At the DFT-PBE level, Ru3CoSi4 [Pm] (+1.5% [100] uniaxial strain) shows a cell volume per atom of 13.3 Å^3/atom.

At the PBE+D3(BJ) level, SnZrTe [P4/nmm] shows a cell volume per atom of 23.7 Å^3/atom.

According to GFN1-xTB (tight binding), GaAlP2 [P3m1] (at 0.5 GPa) has a cell volume per atom of 21.8 Å^3/atom.

At the MACE-MPA-0 (machine-learned potential) level, ordered Hf0.5Zr0.5C [P4/mmm] shows a cell volume per atom of 12.9 Å^3/atom.

According to PBE+D3(BJ), ordered In0.25Ga0.75Se [P3m1] ((0001) biaxial strain, ε = -1%) has a cell volume per atom of 25.2 Å^3/atom.

According to DFT-PBE, Co3Pt3Cu2 [R3m] has a cell volume per atom of 13.3 Å^3/atom.

At the DFT-r2SCAN level, ZnMg14Sb [P-6m2] shows a cell volume per atom of 21.8 Å^3/atom.

At the PBE+U level, Ni2LaLiF8 [I422] shows a cell volume per atom of 13.0 Å^3/atom.

At the DFT-PBEsol level, ordered PbZr0.5Ti0.5O3 [P4mm] shows a cell volume per atom of 13.4 Å^3/atom.

According to r2SCAN+D3(BJ), W2MoReS8 [P3m1] has a cell volume per atom of 17.9 Å^3/atom.

According to PET-OMAD-S (machine-learned potential), MoZrN2 [P-6m2] ((0001) biaxial strain, ε = +1%) has a cell volume per atom of 10.8 Å^3/atom.

At the PET-OMat-S (machine-learned potential) level, KCrAs2O7 [C2] shows a cell volume per atom of 18.6 Å^3/atom.

According to DFT-PBEsol, cubic perovskite barium metastannate has a cell volume per atom of 14.7 Å^3/atom. In the lab, BaSnO3 (Pm-3m) shows a volume of 13.87 Å³/atom (diffraction).

According to PET-OMat-S (machine-learned potential), ordered Sn0.75Ge0.25O2 [Pmmm] has a cell volume per atom of 11.9 Å^3/atom.

At the DFT-PBE level, ordered Ba0.5Sr0.5TiS3 [P-6m2] shows a cell volume per atom of 22.7 Å^3/atom.

At the PET-MAD-S 1.6 (machine-learned potential) level, GeSi2O6 [C2] (+1% biaxial strain in the (001) plane) shows a cell volume per atom of 13.2 Å^3/atom.

According to DFT-PBEsol, ordered LiTa0.5Nb0.5O3 [P4/m] (external pressure of 6 GPa) has a cell volume per atom of 10.9 Å^3/atom.

According to DFT-PBEsol, Li2RhGaO4 [P-3m1] has a cell volume per atom of 11.2 Å^3/atom.

At the DFT-r2SCAN level, SnSc2CdO6 [P-6m2] (external pressure of 9 GPa) shows a cell volume per atom of 12.4 Å^3/atom.

At the DFT-PBEsol level, ordered Sn0.25Si0.75 [R3m] ((0001) biaxial strain, ε = +3%) shows a cell volume per atom of 24.4 Å^3/atom.

According to MACE-MPA-0 (machine-learned potential), AgLi2CuS2 [P-6m2] has a cell volume per atom of 16.7 Å^3/atom.

At the BLYP+D3 level, AuInI4 [C2/m] (at 3 GPa) shows a cell volume per atom of 34.0 Å^3/atom.

At the r2SCAN+rVV10 level, ordered PbHf0.5Ti0.5O3 [P4mm] shows a cell volume per atom of 13.4 Å^3/atom.

At the MACE-MPA-0 (machine-learned potential) level, IrScSi3 [I4mm] shows a cell volume per atom of 16.2 Å^3/atom.